Simulation summary

TaZn3 in Pm-3m was studied in r²SCAN, where its V/N equals 14.7 A^3/atom. Within PBEsol, monoclinic potassium hexabromostannate (remark: doubtful: it includes the strain energy of another functional's geometry) is found to have an energy difference ΔE with respect to the Fm-3m phase of -10.13 meV/atom. Within PBE, Li2TaAsO6 in R3 is found to have a hole effective mass m_h* harmonically averaged over directions of 2.242 m_e. Within PBE, PrNi4B in P6/mmm is found to have a V/N of 13.0 A^3/atom. L10 NiFe was studied in PBEsol, where its magnetic moment equals 1.59 μB/atom. Experimentally, Fe0.5Ni0.5 (alloy, Fm-3m) has a saturation moment per atom of 1.69 μB (experimental value quoted from Swartzendruber et al.). Within r2SCAN+rVV10, V2OTeI2 in P4mm is found to have an a of 3.869 Å, a lattice constant c of 9.163 Å, a density of 6.045 g/cm3, an average distance from each atom to its closest neighbor of 2.527 Å, a minimum first-shell distance around V of 1.951 Å and a longest V–X distance (X = first-shell neighbor) of 1.951 Å. Within PBEsol, TiSiO4 (titanium orthosilicate) in F-43m is found to have a lowest ω_opt(Γ) (< 0 if imaginary) of 18.86 cm-1. Sn4S7Se in P3m1 was studied in PBE+D3(BJ), where its theoretical smallest valence-to-conduction band gap at the same k-point equals 1.071 eV.